At the PBEsol level, the (11-20) Co6 Fe1 surface (space group R-3m) (6.1 Å thin film) shows a magnetization M of 1.85 μB per atom.

According to HSE06@PBE, chalcopyrite MgSiN2 has a calculated minimum vertical band gap of 4.974 eV. In the lab, MgSiN2 (Pna21) shows a smallest direct gap of 6.35 eV (film, optical transmittance).

At the r2SCAN level, CsNiCl3 (space group P63/mmc) (remark: doubtful: it includes the strain energy of another functional's geometry) shows an enthalpy of formation of -1.61 eV per atom.

According to PET-OMat-S (machine-learned potential), Li2 Na2 S1 Se3 (space group P3m1) has an enthalpy of formation of -0.83 eV per atom.

At the WC level, the (100) rutile WO2 surface (space group P42/mnm) (7.5 Å thin film) (remark: doubtful: it includes the strain energy of another functional's geometry) shows an E_surf of 1.75 J m-2.

At the HSE06 level, a neutral Cd interstitial in HgCd3S3Se (space group P3m1) (32-atom cell) shows a calculated largest spacing between adjacent energy levels near the Fermi level of 0.670 eV and a calculated E_LUMO − E_HOMO of 0.670 eV.

At the PBEsol level, Ge1 Hf1 O8 Si1 Zr1 (space group I-4) shows an enthalpy of formation of -2.96 eV per atom.

At the LDA level, neutral copper at an interstitial site in S1 Se1 Zn2 (space group P-4m2) (periodic cell with 32 atoms) shows a calculated largest spacing between adjacent energy levels near the Fermi level of 1.209 eV and a calculated E_LUMO − E_HOMO of 0.000 eV.

At the HSE06 level, a neutral tellurium vacancy (site 6 of 7) in Mo2 Se1 Te7 V2 (space group P3m1) (periodic cell with 36 atoms) shows a total magnetization of the cell of 8.113 Bohr magnetons and a maximum local spin moment of 2.010 Bohr magnetons.

According to PBE, neutral copper at an interstitial site in N2 Si1 Zn1 (space group R3m) (28-atom cell, μ_i = μ_i(pure element)) has a defect formation enthalpy ΔH_f of 4.93 eV.

According to PBEsol+D3, the (0001) surface of akimotoite (MgSiO3) (space group R-3) (4.6 Å thin film) (remark: doubtful: it includes the strain energy of another functional's geometry) has an E_surf of 1.72 J m-2.

At the PBEsol level, the (100) Nb1 O4 W1 surface (space group Cmmm) (10.5 Å thin film) shows a N(E) within ~0.2 eV of E_F of 0.453 states/eV per atom.